DFT results

At the SCAN level, inverse Heusler Ti2FeGa in F-43m (-1.2% uniaxial strain along [111]) shows a density of states within about 0.2 eV of the Fermi energy of 1.606 states/eV per atom and an average Fermi velocity of 1.536 10⁵ m/s.
According to r2SCAN meta-GGA, MnCoPdAu6 in Cm has a density of states within about 0.2 eV of the Fermi energy of 0.318 states/eV per atom, a near-E_F spin polarization of -14.76 % and a highest spin magnetic moment among all atomic sites of 4.377 μB.
At the SCAN level, trigonal AgScPt2Ga2 in P-3m1 shows a density of states within about 0.2 eV of the Fermi energy of 0.339 states/eV per atom.
According to vdW-DF2, tetragonal Nb3Te2 in I4/mmm (+1.5% uniaxial strain along [110], other dimensions held) has a density of states within about 0.2 eV of the Fermi energy of 0.514 states/eV per atom.
According to DFT-LDA, orthorhombic TiTaCr in Imma has a density of states within about 0.2 eV of the Fermi energy of 0.919 states/eV per atom.
At the optB88-vdW level, orthorhombic La2Pt3Zn3 in Amm2 shows a density of states within about 0.2 eV of the Fermi energy of 0.508 states/eV per atom.
According to DFT-LDA, cubic In2Pd6B in Fm-3m has a density of states within about 0.2 eV of the Fermi energy of 0.388 states/eV per atom.
According to DFT (PBEsol), orthorhombic VMoNi8 in Pmmm has a density of states within about 0.2 eV of the Fermi energy of 1.456 states/eV per atom.
When KCo2Se2 (I4/mmm) is measured, the ordered moment is 0.6 μB (for Co, powder neutron diffraction). At the PBEsol+SOC level, tetragonal KCo2Se2 in I4/mmm shows a density of states within about 0.2 eV of the Fermi energy of 0.799 states/eV per atom, a highest spin magnetic moment among all atomic sites of 0.786 μB and a maximum magnitude of the site-projected orbital moment of 0.019 μB.
According to DFT (PBEsol), cubic PuRh3 in Pm-3m has a density of states within about 0.2 eV of the Fermi energy of 4.199 states/eV per atom and an average Fermi velocity of 1.055 10⁵ m/s.
At the r2SCAN meta-GGA level, rhombohedral IrCu6 in R-3m shows a density of states within about 0.2 eV of the Fermi energy of 0.451 states/eV per atom.
According to HSE06 hybrid DFT, tetragonal Ta3Mn2Pd in P4/mmm (remark: doubtful: the average over energy may be far from the value at the Fermi level itself, and can even change the other way) has a density of states within about 0.2 eV of the Fermi energy of 0.360 states/eV per atom.
According to DFT (PBEsol), TaNb2W3Al2 in C2 (on the lattice of TaMo2W3Al2) has a density of states within about 0.2 eV of the Fermi energy of 0.910 states/eV per atom.
At the LAK level, tetragonal MgMnCu2N in P4/mmm (remark: not the ground state) shows a density of states within about 0.2 eV of the Fermi energy of 0.335 states/eV per atom, a near-E_F spin polarization of -2.98 % and a highest spin magnetic moment among all atomic sites of 3.551 μB.
According to r2SCAN meta-GGA, orthorhombic Nb6WFe in Amm2 (on the lattice of V6WFe) has a density of states within about 0.2 eV of the Fermi energy of 0.577 states/eV per atom.
Experimentally, unstrained ZrFe2 (MgCu2 type, Fd-3m) has an ordered moment of 1.56 μB (for Fe). At the DFT (PBEsol) level, C15 ZrFe2 in Fd-3m (on the lattice of NpFe2) shows a density of states within about 0.2 eV of the Fermi energy of 1.137 states/eV per atom, a near-E_F spin polarization of -18.40 % and a highest spin magnetic moment among all atomic sites of 1.529 μB.
According to DFT (PBEsol), MnP-type PdSi in Pnma (at 3 GPa) has a density of states within about 0.2 eV of the Fermi energy of 0.236 states/eV per atom, a G_VRH of 70.71 GPa, a Young's modulus (Voigt–Reuss–Hill average) of 188.4 GPa, a Poisson's ratio (Hill) of 0.332, a longitudinal sound speed in the polycrystalline material of 6.000 km/s and a shear sound speed (polycrystalline) of 3.009 km/s.
At the r2SCAN meta-GGA level, La3O in P6322 shows a density of states within about 0.2 eV of the Fermi energy of 1.141 states/eV per atom, a G_VRH of 17.30 GPa, a Young's modulus (Voigt–Reuss–Hill average) of 46.28 GPa, a single-crystal elastic constant C11 of 71.04 GPa, a single-crystal elastic constant C12 of 35.39 GPa and a single-crystal elastic constant C13 of 35.37 GPa.
At the DFT (PBEsol) level, tetragonal MnNi7 in I4/mmm (on the lattice of MnFe7) shows a density of states within about 0.2 eV of the Fermi energy of 1.737 states/eV per atom, a near-E_F spin polarization of -31.89 % and a highest spin magnetic moment among all atomic sites of 3.174 μB.
At the OFR2 level, Co3Cu7 in C2/m shows a density of states within about 0.2 eV of the Fermi energy of 0.771 states/eV per atom, a near-E_F spin polarization of -59.23 % and a highest spin magnetic moment among all atomic sites of 1.628 μB.
At the r²SCAN+D3(BJ) level, orthorhombic CsAg3F6 in Cmmm shows a density of states within about 0.2 eV of the Fermi energy of 0.402 states/eV per atom.
At the DFT (PBEsol) level, rhombohedral CoRhAl6 in R3m shows a density of states within about 0.2 eV of the Fermi energy of 0.576 states/eV per atom, a near-E_F spin polarization of -24.25 % and a highest spin magnetic moment among all atomic sites of 1.222 μB.
According to DFT (PBEsol), Cr3Ge in Fm-3m has a density of states within about 0.2 eV of the Fermi energy of 0.882 states/eV per atom, an average Fermi velocity of 2.323 10⁵ m/s, a near-E_F spin polarization of -31.27 % and a highest spin magnetic moment among all atomic sites of 1.279 μB.
At the optB88-vdW level, cubic WSe3 in Pm-3m shows a density of states within about 0.2 eV of the Fermi energy of 0.708 states/eV per atom and an average Fermi velocity of 5.750 10⁵ m/s.